Task: estimate the DFT (PBEsol) result for Te11Se (C2) (+2% biaxial strain in (001), no Poisson relaxation) (remark: doubtful).
Answer: energy relative to the unstrained cell 7.258 meV/atom

Task: estimate the PET-OMat-S (machine-learned potential) result for Al4PN2Sb (Pmm2).
Answer: shear modulus (Hill average) 38.05 GPa and Young's modulus (Hill average) 101.7 GPa

Q: What does DFT (PBEsol) give for Ba4HfO6 (R-3c) (+0.5% uniaxial strain along [0001])?
A: The volume is 18.0 Å³ per atom.

Q: What does DFT (r2SCAN) give for TiTaVSi6 (P2) (-3% biaxial strain in (001), no Poisson relaxation)?
A: The theoretical band gap is 0.00 eV.

Task: estimate the vdW-DF-cx result for Zr2InC MAX phase (P6_3/mmc) (+3% biaxial strain in (0001), no Poisson relaxation).
Answer: theoretical band gap 0.00 eV

Task: estimate the DFT (PBE) result for Li2Ca4AgCd (R-3m).
Answer: formation energy -0.19 eV per atom

Q: What does DFT (PBE) give for Pr2Co15Ga2 (R-3m)?
A: The formation energy is -0.06 eV per atom.

Task: estimate the DFT-LDA result for Sc3YIn2N6 (C2/m).
Answer: hole mass (harmonic mean over directions) 0.517 m_e

Task: estimate the hybrid DFT (HSE06) result for rutile TiO2 (biaxially strained by -1.5% in the (100) plane).
Answer: theoretical smallest direct gap 3.420 eV
Measurements on unstrained TiO2 (rutile, P42/mnm) find a smallest direct gap of 3.2 eV.

Task: estimate the DFT (PBEsol) result for NbNiAl2 (I-4m2) (under uniaxial strain of +2% in the [100] direction).
Answer: density of states within about 0.2 eV of the Fermi level 0.860 states/eV per atom and mean Fermi velocity 2.885 10⁵ m/s

Task: estimate the PET-OMAD-S (machine-learned potential) result for La2Sb (I4/mmm).
Answer: volume 31.7 Å³ per atom
Experiment gives it a volume of 32.32 Å³/atom (diffraction).

Q: What does SevenNet-l3i5 (machine-learned potential) give for AgCd2GaS4 (Pmn2_1)?
A: The formation energy is -0.58 eV per atom.